BLYP run on ScPdNiIn (F-43m) finished: D(E) averaged from about 0.2 eV below to about 0.2 eV above EF = 0.605 states/eV per atom, average Fermi velocity = 5.299 10⁵ m/s
DFT-PBEsol run on AgPS3 (Immm) finished: frequency of the lowest Γ-point optical mode (negative values denote imaginary frequencies) = -119.9 cm^-1
r2SCAN+D3(BJ)-ATM run on HfGe2 (Cmcm), +1.5% biaxial strain in the (001) plane finished: average volume per atom = 18 Å3/atom [expt.: unstrained HfGe2 (Cmcm): volume = 18.03 Å³/atom (diffraction)]
DFT-PBEsol run on Ag2ZnBr4 (I-4), constrained to the Ag2ZnCl4 lattice finished: ⟨ε∞⟩ = 4.775, polarization-averaged long-wavelength refractive index = 2.185, birefringence n∥ − n⊥ relative to the optic axis = -0.033
DFT-PBEsol run on GeSe2 (I-42d), on the lattice of GeS2 finished: calculated lowest direct bandgap = 0.929 eV [expt.: unstrained GeSe2 (P21/c): band gap = 2.5 eV (crystalline)]
DFT-HSE06 run on chalcopyrite BeGeAs2 finished: average volume per atom = 20 Å3/atom
DFT-r2SCAN run on LuInSi2O7 (C2) finished: ΔHf = -3.0 eV per atom
optPBE-vdW run on MoPt3 (Pmmn) finished: D(E) averaged from about 0.2 eV below to about 0.2 eV above EF = 0.748 states/eV per atom